DFT results

tetragonal MgSb$_2$O$_6$ (magnesium antimonate) (#136), (001)-plane biaxial strain: +3%; DFT (PBE); volume: 12 A^3/atom; vs observed: unstrained MgSb2O6 (P42/mnm): volume 10.97 Å³/atom (diffraction)
tetragonal BaSrHf2O6 (P4/mmm), using the BaSrTi2O6 cell parameters; DFT (PBEsol) (remark: doubtful); m$_h$* (harmonic average over directions): 0.555 mₑ
tetragonal Fe$_2$PtNi$_5$ (#123); AM05; density of states N(E) averaged over approximately E$_F$ ± 0.2 eV: 0.815 states/eV per atom; spin polarization around the Fermi energy: -60.86 %; maximum local spin moment: 2.915 μB
alpha-BaSnP$_2$O$_8$, -3% uniaxial strain parallel to [010]; DFT (PBE); longest Sn bond length in the first coordination shell: 2.067 Å; average transverse strain: 1.226 %
Sc2InGaO6 (R3), +0.5% biaxial strain in the (0001) plane; DFT (PBEsol); ΔE vs. the undeformed cell: 0.528 meV/atom; average in-plane stress (tensile positive): 1.736 GPa
Ta3SbN4O4 (Cm); PET-OMat-S (machine-learned potential); lowest zone-centre optic mode frequency (negative when imaginary): 76.72 cm-1
monoclinic SrCa$_3$Mn$_4$O$_{12}$ (#6); PBE+U; maximum local spin moment: 3.190 μB
Sr2HfSnO6 (C2/m); DFT (r2SCAN); ΔH$_f$: -3.1 eV/atom
ZrVS$_4$, sheet; DFT (LDA); work function: 5.9 eV
orthorhombic Ge$_2$O$_3$ (#63); DFT (PBE) (remark: doubtful: it includes the strain energy of another functional's geometry); ΔH$_f$: -1.3 eV/atom
bcc gallium (#229); DFT (PBE); average nearest-neighbor distance ⟨d$_{NN}$⟩: 2.923 Å; lattice parameter a: 3.375 Å; d$_{min}$(Ga–any atom): 2.923 Å
tetragonal Li$_2$MgSb (#123); DFT (r2SCAN); volume: 20 A^3/atom
W3MoSe8 (Imm2), -1.5% biaxial strain in the (010) plane; TPSS; m$_h$* (harmonic average over directions): 0.963 mₑ
cubic CaZrO3 (Pm-3m); DFT (r2SCAN); lattice parameter a: 4.112 Å; volumetric mass density: 4.283 g/cm^3; average nearest-neighbor distance ⟨d$_{NN}$⟩: 2.226 Å; shortest Zr–X distance (X in the first shell): 2.056 Å; longest Zr bond length in the first coordination shell: 2.056 Å; vs observed: a = 4.02 Å (diffraction); CaZrO3 (perovskite type, Pnma): density 4.621 g/cm³ (X-ray cell volume)
α-beryllium chloride, (001)-plane biaxial strain: +2.4%; r²SCAN+D3(BJ); lattice parameter a: 5.303 Å; cell length b: 9.970 Å; lattice parameter c: 5.191 Å; volumetric mass density: 1.934 g/cm^3; average nearest-neighbor distance ⟨d$_{NN}$⟩: 2.026 Å; shortest Cl–X distance (X in the first shell): 2.026 Å; vs observed: BeCl2 (Ibam): a = 5.285, b = 9.807, c = 5.227 Å (diffraction, on the paper's own axes); unstrained BeCl2 (orthorhombic, Ibam): density 1.899 g/cm³ (298 K)
Ag2Ni5Ge4O14 (P-1); PBE+U; volume: 13 A^3/atom
monoclinic NbW$_2$PdSi$_5$ (#8); PET-OMat-S (machine-learned potential); bulk modulus: 184 GPa
monoclinic TaNbV$_2$O$_{10}$ (#6); DFT (r2SCAN) (remark: without LO-TO splitting); top zone-centre optical mode: 995 cm-1
zinc-blende SnC (F-43m); DFT (PBE); calculated smallest valence-to-conduction band gap at the same k-point: 0.803 eV
L12 ScPd$_3$ (#221); DFT (PBEsol); density of states N(E) averaged over approximately E$_F$ ± 0.2 eV: 0.727 states/eV per atom; Fermi-surface average of v$_F$: 3.529 10⁵ m/s; polycrystalline shear modulus in the Voigt-Reuss-Hill approximation: 71.34 GPa; E$_{Hill}$: 187.6 GPa; C11: 229.2 GPa; C12: 138.6 GPa
tetragonal GeZr$_3$O$_8$ (#139); MACE-MPA-0 (machine-learned potential); lowest zone-centre optic mode frequency (negative when imaginary): -375.9 cm-1
rhombohedral Hf$_3$Zr$_2$N$_5$ (#166); MACE-MPA-0 (machine-learned potential); polycrystalline shear modulus in the Voigt-Reuss-Hill approximation: 130.5 GPa; E$_{Hill}$: 336.0 GPa; C11: 434.9 GPa; C12: 172.0 GPa; C13: 191.5 GPa; C33: 392.8 GPa
CoAgZn2 (P4/mmm), +1% biaxial strain in the (001) plane, other dimensions held; PW91 (remark: without LO-TO splitting); top zone-centre optical mode: 229 cm-1
orthorhombic Sc$_2$Se$_3$ (scandium(III) selenide) (#62), (100)-plane biaxial strain: -1%; PBE0; calculated smallest valence-to-conduction band gap at the same k-point: 1.698 eV; vs observed: unstrained Sc2Se3 (Fddd): band gap 2.13 eV
orthorhombic PtNiGe$_2$ (#26), (001)-plane biaxial strain: +3.6%; MACE-MPA-0 (machine-learned potential); ΔE vs. the undeformed cell: 14.79 meV/atom; average in-plane stress (tensile positive): 4.001 GPa
Tl3SbTe3 (R3m), +3% shear strain between [1-100] and [0001]; DFT (PBE); electron band mass: 0.20 mₑ
LiTaO3 (P4/mbm); MACE-MPA-0+D3(BJ) (machine-learned potential); volume: 11 A^3/atom; vs observed: LiTaO3 (R3c): volume 10.56 Å³/atom (diffraction)
rhombohedral CoFe (#166); DFT (PBEsol); density of states N(E) averaged over approximately E$_F$ ± 0.2 eV: 1.419 states/eV per atom; Fermi-surface average of v$_F$: 2.685 10⁵ m/s; spin polarization around the Fermi energy: -11.77 %; maximum local spin moment: 2.161 μB; ΔE relative to C2/m: 68.13 meV/atom; vs observed: Fe0.5Co0.5 (alloy): ordered moment 2.9 μB (for Fe, neutron diffraction)
tetragonal Hf$_3$ZrC$_2$N$_2$ (#139), (001)-plane biaxial strain: -0.75%; DFT (PBEsol); volume: 12 A^3/atom
rhombohedral CdMg$_4$SeTe$_4$ (#166); DFT (LDA) (remark: doubtful); density of states N(E) averaged over approximately E$_F$ ± 0.2 eV: 0.129 states/eV per atom
orthorhombic PtNiAlAs (#31), (001)-plane biaxial strain: +1.5%; DFT (PBE); volume: 15 A^3/atom
rock-salt titanium nitride, -0.8% uniaxial strain parallel to [111]; GFN1-xTB (tight binding); ΔE vs. the undeformed cell: 0.439 meV/atom; tension-positive uniaxial stress: -2.187 GPa